orthorhombic Na2O2 (disodium peroxide) (No. 64) was studied in r²SCAN, of the electrons alone, at long wavelengths, where its birefringence equals 0.108 and its refractive index equals 1.522.

tetragonal ZnAl2S4 (zinc aluminum sulfide) (No. 82) was studied in hybrid DFT (HSE06), where its theoretical band gap equals 4.29 eV. Experimentally, ZnAl2S4 (Fd-3m) has a band gap of 3.5 eV (single crystal, 300 K, optical absorption edge).

Within r²SCAN+rVV10, triclinic Ca2CrN3 (No. 2) is found to have a largest Brillouin figure n⁷p²/ρv of 2227 10⁻⁹ m² s/kg, a change of the mean refractive index with pressure of 8.12 10⁻³ per GPa, a largest stress-optic coefficient of 30.79 per TPa and a largest acousto-optic figure of merit for longitudinal sound of 19.02 10⁻¹⁵ s³/kg.

tetragonal Rh4Zn2TlSn (No. 123) was studied in DFT (r2SCAN), where its net magnetic moment equals 0.00 μB/atom.

rock-salt TiC (Fm-3m) was studied in DFT-PBEsol, where its ratio of the highest to the lowest resistivity by direction equals 1.00, its phonon-limited resistivity at 300 K along the best direction equals 12.49 μΩ cm, its resistivity at 300 K of a square wire 8 nm wide equals 35.2 μΩ cm, its Drude lifetime of the electrons at 300 K equals 30.3 fs, its plasma energy in PBEsol equals 3.59 eV and its phonon-limited resistivity at 77 K by Ziman's formula equals 0.42 μΩ cm.

Within DFT (r2SCAN), tetragonal HgInAlS4 (No. 82) is found to have a net magnetic moment of 0.00 μB/atom.

orthorhombic Be2TiO4 (No. 43) (temperature: 300) was studied in Boltzmann equation in PET-MAD, on a structure that the potential relaxed and DFT didn't, where its share of the lattice thermal conductivity that is tunnelling between modes at 300 K by the Boltzmann equation in a learned potential equals 5 %, its share of the heat-carrying phonons' scattering that is by four-phonon collisions at 300 K by the Boltzmann equation in a learned potential equals 2 % and its free path beyond which half of the heat is carried at 300 K by the Boltzmann equation in a learned potential equals 32.6 nm.

orthorhombic ScOCl (scandium oxide chloride) (No. 63) was studied in DFT (r2SCAN), where its formation energy equals -3.27 eV/atom. When ScOCl (Pmmn) is measured, the formation enthalpy is -957.3 kJ/mol (298 K).

Within r²SCAN, of the electrons alone, at long wavelengths, cubic Ca3AsN (No. 221) is found to have a refractive index of 2.794 and a birefringence of 0.000.

Within r²SCAN+rVV10, orthorhombic CsRbBr4Cl2 (No. 31) is found to have a theoretical least direct gap of 2.64 eV.

Within isotropic Eliashberg theory in r²SCAN, Li2AgCd (Fm-3m) is found to have a superconducting temperature by isotropic Eliashberg theory in r2SCAN of 0.9 K.

triclinic Al(N3)Cl2 (No. 2) was studied in r²SCAN+rVV10, where its volume equals 16.3 Å³/atom.